{"compound": "MoTeBr", "space_group": "F-43m, cubic", "method": "vdW-DF", "volume [Å³/atom]": 27.6}
{"compound": "AlZrCN", "space_group": "P4/mmm, tetragonal", "method": "DFT-PBE", "volume [Å³/atom]": 11.3}
{"compound": "PbSi5N8", "space_group": "R-3m", "system": "+3% biaxial strain in the (0001) plane", "method": "DFT-PBE", "volume [Å³/atom]": 10.1}
{"compound": "CdHgS2", "space_group": "P3m1", "system": "P3m1 order with 33% unlike pairs", "method": "RPBE", "volume [Å³/atom]": 27.7}
{"compound": "SnGe2O6", "space_group": "C2/c, monoclinic", "system": "under biaxial strain of +0.5% in the (001) plane", "method": "rigid-ion Morse (force field)", "volume [Å³/atom]": 13.8}
{"compound": "L12 YAl3", "space_group": "Pm-3m", "method": "DFT-PBEsol", "volume [Å³/atom]": 18.8}
{"compound": "Ti4WC2N3", "space_group": "R3m, rhombohedral", "method": "DFT (LDA)", "volume [Å³/atom]": 9.5}
{"compound": "4H-Cu", "space_group": "P63/mmc", "experiment": "Cu (Fm-3m): volume 11.81 Å³/atom (diffraction)", "method": "GFN1-xTB (tight binding)", "volume [Å³/atom]": 14.0}
{"compound": "wurtzite MgO", "space_group": "P63mc", "system": "+1% biaxial strain in the (10-10) plane", "experiment": "unstrained MgO (Fm-3m): volume 9.34 Å³/atom (diffraction)", "method": "PET-OMAD-S (machine-learned potential)", "volume [Å³/atom]": 12.0}
{"compound": "TaWMo", "space_group": "I4mm, tetragonal", "method": "PET-OMat-S (machine-learned potential)", "volume [Å³/atom]": 16.6}
{"compound": "ordered Sn0.5Ge0.5O2", "space_group": "Cmmm, orthorhombic", "system": "under biaxial strain of +1% in the (001) plane", "method": "PET-MAD-S 1.6 (machine-learned potential)", "volume [Å³/atom]": 10.8}
{"compound": "ordered Ga0.5Al0.5Bi", "space_group": "P3m1, trigonal", "system": "-1.5% strain applied along the [0001] axis", "method": "PET-OMat-S (machine-learned potential)", "volume [Å³/atom]": 33.5}
{"compound": "Pb3Nb2O8", "space_group": "C2, monoclinic", "method": "DFT-r2SCAN", "volume [Å³/atom]": 16.2}
{"compound": "CdGeAs2", "space_group": "Aem2, orthorhombic", "method": "PET-OMAD-S (machine-learned potential)", "volume [Å³/atom]": 25.2}
{"compound": "wurtzite CdS", "space_group": "P63mc, hexagonal", "system": "-2.4% strain applied along the [11-20] axis", "experiment": "unstrained CdS (P63mc): volume 25.12 Å³/atom (diffraction)", "method": "DFT-PBEsol", "volume [Å³/atom]": 24.6}
{"compound": "HgCd2S2Se", "space_group": "Imm2, orthorhombic", "method": "SevenNet-0+D3(BJ) (machine-learned potential)", "volume [Å³/atom]": 26.6}
{"compound": "Mg2ZnHgSTe3", "space_group": "Pmm2", "system": "-0.5% biaxial strain in the (001) plane", "method": "DFT-PBEsol", "volume [Å³/atom]": 29.2}
{"compound": "Ge2InSbTe5", "space_group": "P3m1, trigonal", "system": "-1.6% strain applied along the [1-100] axis", "method": "r2SCAN+rVV10", "volume [Å³/atom]": 29.6}
{"compound": "Mg3WO6", "space_group": "R-3, rhombohedral", "method": "PET-MAD-S 1.6+D3(BJ) (machine-learned potential)", "volume [Å³/atom]": 10.8}
{"compound": "BiSbTe3", "space_group": "Cc, monoclinic", "system": "at p = 1.5 GPa", "method": "SevenNet-0 (machine-learned potential)", "volume [Å³/atom]": 33.2}
{"compound": "bcc Ti", "experiment": "volume 17.68 Å³/atom (298 K, diffraction)", "method": "DFT (LDA)", "volume [Å³/atom]": 15.8}
{"compound": "Mo3Se4Te2", "space_group": "P-3m1", "method": "rev-vdW-DF2", "volume [Å³/atom]": 22.0}
{"compound": "Li2Si", "space_group": "R-3m", "system": "-1% uniaxial strain along [0001]", "method": "DFT-PBE", "volume [Å³/atom]": 16.9}
{"compound": "ordered Hg0.2Zn0.8S0.6Se0.4", "space_group": "Cm, monoclinic", "system": "under biaxial strain of -1% in the (0001) plane", "method": "WC", "volume [Å³/atom]": 21.7}